When Ru5GeSi4 in R-3m is calculated with LDA, the theoretical band gap is 0.00 eV.
When LaYGa2O6 in P4/mmm is calculated with SevenNet-0 (machine-learned potential), the cell volume per atom is 11.6 Å³/atom.
When NaBaZrBiO6 in P4/nmm ([110] axis strained by -1.5%, remaining dimensions unchanged) is calculated with r²SCAN, the theoretical smallest valence-to-conduction band gap at the same k-point is 2.149 eV.
We ran GGA-PBEsol on rutile MoO2 in P42/mnm and found that its ΔH_f is -1.84 eV per atom. As measured, it has a formation enthalpy of -130 kcal/mol (tetragonal, TiO2 type, 298 K).
We ran PBE+D3(BJ) on CuSn3O4 in Fmm2 (remark: doubtful) and found that its hole effective mass (harmonic mean over directions) is 1.256 m_0.
When cubic perovskite lanthanum scandium oxide is calculated with MACE-MPA-0 (machine-learned potential), the cell volume per atom is 13.5 Å³/atom. Experiment gives LaScO3 (Pnma) a volume of 13.31 Å³/atom (diffraction).
When orthorhombic vanadia in Pmmn is calculated with r²SCAN, the hole effective mass (harmonic mean over directions) is 2.533 m_0.
When TiLi3 in Pm-3m is calculated with GGA-PBEsol (remark: without LO-TO splitting), the highest phonon wavenumber at q = 0 (without LO–TO splitting) is 384 cm⁻¹.
We ran revTPSS on molybdenum monophosphide in P63/mmc (remark: doubtful: it includes the strain energy of another functional's geometry) and found that its ΔH_f is -0.67 eV per atom.
When α-germanium monotelluride in R3m (under biaxial strain of +2.25% in the (0001) plane, other dimensions fixed) is calculated with HSE06@PBE, the theoretical band gap is 0.99 eV. Measurements on unstrained GeTe (R3m) find an optical gap of 0.5 eV.
We ran rev-vdW-DF2 on CdI2-type ferrous iodide ((0001) biaxial strain, ε = -4.5%) and found that its cell volume per atom is 28.1 Å³/atom.
We ran GGA-PBE on SbFeO3 in R3m ([0001] axis strained by +1.5%, remaining dimensions unchanged) and found that its theoretical band gap is 0.87 eV.
We ran GGA-PBEsol on Pb2HfTiS6 in Pmm2 (pressurized to 2 GPa) and found that its hole effective mass (harmonic mean over directions) is 0.626 m_0.
We ran r²SCAN on zinc-blende magnesia (using the ZnO cell parameters) and found that its Hill-averaged shear modulus G_H is 46.60 GPa, its VRH-averaged elastic modulus E is 124.7 GPa, its C11 is 157.0 GPa, its C12 is 113.8 GPa and its C44 is 77.48 GPa. In experiments on unstrained MgO (cubic, Fm-3m), the Young's modulus is 320 GPa. In experiments on unstrained MgO (periclase, Fm-3m), the shear modulus is 130.8 GPa (single crystal, 298 K, Hill average from single-crystal moduli).
We ran GGA-PBEsol on CoFe2O4 in Fd-3m (+1.5% biaxial strain in the (001) plane, other dimensions held) and found that its average nearest-neighbor distance ⟨d_NN⟩ is 1.918 Å, its shortest Co–neighbor distance in the first coordination shell is 1.912 Å and its maximum first-shell Co–neighbour separation r_max is 1.912 Å.
When TiNbMo4 in P2/m (at 3 GPa) is calculated with r²SCAN, the DOS within ~0.2 eV of E_F is 0.734 states/eV per atom.
When LiPdAl2 in Fm-3m is calculated with GGA-PBEsol, the min. optical phonon freq. at Γ (imag. as negative) is 198.8 cm⁻¹.
When Fe5Co4Pd in P4/mmm is calculated with GGA-PBE (remark: doubtful: the k-mesh, or the interpolation on it, may be too coarse), the DOS within ~0.2 eV of E_F is 0.722 states/eV per atom and the near-E_F spin polarization is -58.16 %.
We ran AM05 on Ni3Cu in Pmmm and found that its DOS within ~0.2 eV of E_F is 1.438 states/eV per atom, its Fermi-surface average of v_F is 1.939 10⁵ m/s, its near-E_F spin polarization is -71.52 % and its largest on-site spin moment is 0.523 μ_B.
We ran optB88-vdW on NaInBr4 in P3m1 (using the AgInBr4 cell parameters) and found that its theoretical band gap is 0.00 eV.
We ran LDA on WMo3O12 in Pm (sheared by +1.5% between the [010] and [100] axes) and found that its theoretical band gap is 1.20 eV.
When Pb2ZrHfO6 in P4/mmm is calculated with GGA-PBEsol, the cell volume per atom is 14.0 Å³/atom.
We ran r²SCAN on palmierite-type strontium orthovanadate ([0001] axis strained by +2.4%, remaining dimensions unchanged) and found that its min. optical phonon freq. at Γ (imag. as negative) is -69.94 cm⁻¹, its one-third of the trace of the high-frequency dielectric tensor is 3.548, its zero-frequency electronic refractive index (directional average) is 1.884 and its extraordinary minus ordinary refractive index is 0.011.
When Sr2HfSiO6 in Fm-3m is calculated with r2SCAN+D3(BJ)-ATM, the cell volume per atom is 11.5 Å³/atom.